DFT results

TM run on PtTa (Cmcm) finished: V/N = 16.4 Å³ per atom
r²SCAN run on Au2Pt3Rh3Zn4 (I4/mmm), uniaxial strain ∥ [001]: -1.6% (remark: without LO-TO splitting) finished: maximum zone-center phonon frequency (no LO-TO splitting) = 240 cm-1
SCAN run on HfPdCu4 (F-43m) finished: formation enthalpy = -0.35 eV/atom
WC run on L12 FePd3 (Pm-3m), +4.5% biaxial strain in the (110) plane finished: magnetic moment per atom = 1.07 Bohr magnetons per atom; vs experiment: unstrained FePd3 (Cu3Au type, Pm-3m): saturation moment per atom 1.09 μB (0 K, ordered state)
LAK run on Al2PtRu (P4/mmm) finished: density of states N(E) averaged over approximately E_F ± 0.2 eV = 0.147 states/eV per atom
PBEsol run on zinc germanium nitride (R-3m) finished: V/N = 9.5 Å³ per atom; vs experiment: ZnGeN2 (Pna21): volume 11.40 Å³/atom (diffraction)
HSE06 run on K3Na4RbS4 (I4mm), +5.4% shear, axes [100] and [001] finished: calculated energy band gap = 3.48 eV
r²SCAN run on C5Mo2Si2Ti (R3m), biaxially strained by -1% in the (0001) plane finished: V/N = 11.6 Å³ per atom